Simulation summary

CsHf3Ru3Ir8Sb2 (P4/mmm); r²SCAN; B0 100 GPa
SrLa2Pd3S4 (I-42d); r²SCAN; total magnetic moment per atom 0.00 Bohr magnetons per atom
Al2MgTe2S2 (P-3m1, No. 164), Be(Al) center; the study of a defect (r²SCAN+rVV10, along one configuration coordinate); Huang-Rhys factor of the defect 6.7; acceptor emission bandwidth at RT 0.33 eV
Cs2S2 (Immm, No. 71); G0W0 with spin-orbit coupling; theoretical electronic band gap 3.93 eV
N2O4 (P2_1/c, No. 14); r²SCAN+rVV10; enthalpy of formation -0.23 eV per atom
AlCu2Sr (10-14) surface (R-3m, No. 166); r²SCAN; E_vac − EF 3.17 eV
FeO (I4/mmm); r²SCAN+U+rVV10; modulus of rigidity (G) 52 GPa; elastic modulus 141 GPa [observed: FeO (cubic, Fm-3m): shear modulus 46.8 GPa (single crystal, isotropic average, zero-pressure intercept of linear fit below 4.7 GPa, GHz ultrasonic interferometry)]
In23MoSe30S6 (Cm); r²SCAN+rVV10; cell volume per atom 25.8 Å³ per atom
Ca4Sb6O19 (I23, No. 197); HSE06; theoretical min. direct gap 4.24 eV
Al3Ru5 (Im-3m, No. 229); r²SCAN; total magnetic moment per atom 0.00 Bohr magnetons per atom
SnTe5 (110) surface (P2/m, No. 10); r²SCAN+rVV10; E_vac − EF 4.84 eV
2H-TaS2 (0001) surface (P6_3/mmc, No. 194); r²SCAN+rVV10; E_vac − EF 5.99 eV [observed: TaS2 (P63/mmc): work function 5.6 eV]
SnHf (P2_13, No. 198); r²SCAN; cell volume per atom 22.5 Å³ per atom [observed: volume 21.88 Å³/atom (diffraction)]
NiCuF6 (P-1, No. 2); HSE06; theoretical electronic band gap 1.89 eV
Pt3OsSi2 (P-4m2, No. 115); r²SCAN; total magnetic moment per atom 0.00 Bohr magnetons per atom
Ni3VW2O12 (P2/c); r²SCAN; highest magnetic moment on any atom 1.45 μ_B; magnetization 0.32 T; Fermi-level spin polarization magnitude 83 %; energy gain of the FM state over the most stable alternative spin configuration 14 meV per magnetic atom